WVC2 (Amm2) / DFT-r2SCAN / formation energy -0.21 eV/atom
Au₂HgGeS₂Te₂ (C2) / optPBE-vdW / electron effective mass 0.27 m_e
ZnWN₂ (P6₃/mmc), biaxially strained by -0.75% in the (101̄0) plane / MN12-SX / computed band gap 1.03 eV
Tl2PdCl3Br (Amm2) / DFT-PBEsol / computed smallest direct gap 1.324 eV
Na₅LiO₆ (R32) / DFT-PBEsol / hole mass (harmonic mean over directions) 2.888 m_e / highest zone-centre vibration of the computed cell 768.5 cm⁻¹
Ba₄AsTe₂I (I4/mmm) / DFT-PBEsol / hole mass (harmonic mean over directions) 0.460 m_e / shear modulus (Hill average) 16.45 GPa / Young's modulus (Hill average) 41.71 GPa / elastic constant C11 76.05 GPa / elastic constant C12 8.49 GPa
ScW (P4/nmm) / DFT-PBEsol / resistivity at 300 K 19.2 μΩ cm
Heusler MnCo₂Si (Fm3̄m) / PBEsol+SOC / magnetic moment 1.25 μB/atom [experiment: saturation moment per atom = 1.25 μB (Heusler L2_1, low temperature magnetometry)]
ordered In₀.₇₅Al₀.₂₅Sb₀.₂₅P₀.₇₅ (Pmm2) / DFT-HSE06 / computed band gap 1.20 eV
Ag₂CdZrS₄ (I4̄2m), biaxially strained by -1.5% in the (100) plane / PET-MAD-S 1.6 (machine-learned potential) / lowest optical phonon at the zone centre (negative if imaginary) 35.36 cm⁻¹
Be₄Te₃O (Amm2) / DFT-r2SCAN / reflectance at 589 nm 22.51 % / refractive index at 589 nm 2.795 / extinction coefficient at 589 nm 0.157 / refractive index at 193 nm 2.307 / extinction coefficient at 193 nm 2.459
La₂ZnSi (Amm2), constrained to the La₂AlSi lattice / DFT-PBEsol / resistivity at 300 K 90.6 μΩ cm